CaTiO3 (Pm-3m), at the lattice parameters of PbTiO3 / DFT-PBEsol / lowest optical phonon frequency at Γ (imaginary shown as negative) -180.9 cm^-1 / mean high-frequency relative permittivity 6.398 / long-wavelength refractive index n_∞ averaged over polarisation directions 2.530 / optical anisotropy Δn (n_e − n_o) 0.000; vs measured: unstrained CaTiO3 (Pnma): electronic permittivity = 5.7 (single crystal, infrared reflectivity fit); unstrained CaTiO3 (perovskite, Pnma): refractive index = 2.34 (natural mineral), size of the birefringence = 0.017 (at 589 nm)
Sn3SiO8 (C2) / SevenNet-l3i5 (machine-learned potential) / lowest optical phonon frequency at Γ (imaginary shown as negative) 64.26 cm^-1
NaMgAs (P4/nmm), uniaxial [001] strain of +1.5%, laterally clamped / DFT-PBE / lowest optical phonon frequency at Γ (imaginary shown as negative) 80.34 cm^-1
Li2PbGa (P4/mmm) / PET-OMAD-S (machine-learned potential) / lowest optical phonon frequency at Γ (imaginary shown as negative) -38.90 cm^-1
MoAg (Cmmm) / DFT-PBE / lowest optical phonon frequency at Γ (imaginary shown as negative) 81.82 cm^-1
In2Sb2Se3Te3 (Imm2) / PET-MAD-S 1.6 (machine-learned potential) / lowest optical phonon frequency at Γ (imaginary shown as negative) -69.82 cm^-1
niccolite (NiAs), -2.4% biaxial strain parallel to (0001) / SevenNet-0 (machine-learned potential) / lowest optical phonon frequency at Γ (imaginary shown as negative) 116.8 cm^-1
Bi2Te3, atomically thin sheet, strained +2.25% along both in-plane axes / DFT-PBE / lowest optical phonon frequency at Γ (imaginary shown as negative) 34.80 cm^-1
marcasite-type RuAs2 (Pnnm), +0.8% biaxial strain in the (001) plane / DFT-PBEsol / lowest optical phonon frequency at Γ (imaginary shown as negative) 127.6 cm^-1
AlCN2 (P63/mmc) / PET-OMAD-S (machine-learned potential) / lowest optical phonon frequency at Γ (imaginary shown as negative) 197.8 cm^-1
CdCu3O4 (Pm) / PET-OMat-S (machine-learned potential) / lowest optical phonon frequency at Γ (imaginary shown as negative) 46.45 cm^-1
LuGaO3 (C2/m) / MACE-MPA-0 (machine-learned potential) / lowest optical phonon frequency at Γ (imaginary shown as negative) -78.95 cm^-1
VZr2CN2 (P3m1) / PET-OMat-S (machine-learned potential) / lowest optical phonon frequency at Γ (imaginary shown as negative) 125.6 cm^-1
ordered Hf0.5Zr0.5O2 (Cmmm), +1% [100] uniaxial strain / DFT-PBEsol / lowest optical phonon frequency at Γ (imaginary shown as negative) 109.9 cm^-1 / mean high-frequency relative permittivity 4.927 / long-wavelength refractive index n_∞ averaged over polarisation directions 2.220
CaZnO2 (P-4m2), -0.75% biaxial strain parallel to (001) / DFT-PBEsol / lowest optical phonon frequency at Γ (imaginary shown as negative) 192.2 cm^-1
Mg2CdZn2O5 (Imm2) / DFT-PBEsol / lowest optical phonon frequency at Γ (imaginary shown as negative) 60.67 cm^-1
In2GaN3 (Imm2) / DFT-PBEsol / lowest optical phonon frequency at Γ (imaginary shown as negative) 105.0 cm^-1
CaSrRu2O6 (Fm-3m) / MACE-MPA-0 (machine-learned potential) / lowest optical phonon frequency at Γ (imaginary shown as negative) -230.0 cm^-1
SnSi11 (P3m1) / SevenNet-l3i5 (machine-learned potential) / lowest optical phonon frequency at Γ (imaginary shown as negative) 51.55 cm^-1
CdCl2, atomically thin sheet / DFT-PBE / lowest optical phonon frequency at Γ (imaginary shown as negative) 113.9 cm^-1
YPtBi (F-43m), +2% [111] uniaxial strain / PET-MAD-S 1.6+D3(BJ) (machine-learned potential) / lowest optical phonon frequency at Γ (imaginary shown as negative) 107.4 cm^-1
In4AlGa3N7Sb (Pm) / PET-MAD-S 1.6 (machine-learned potential) / lowest optical phonon frequency at Γ (imaginary shown as negative) 63.78 cm^-1
BaAg2Se2 (I4/mmm), +2% biaxial strain parallel to (001) / DFT-PBE / lowest optical phonon frequency at Γ (imaginary shown as negative) 44.80 cm^-1
ordered Ga0.5Al0.5N (R-3m), at the lattice parameters of ScAlN2 / PET-MAD-S 1.6 (machine-learned potential) / lowest optical phonon frequency at Γ (imaginary shown as negative) 103.3 cm^-1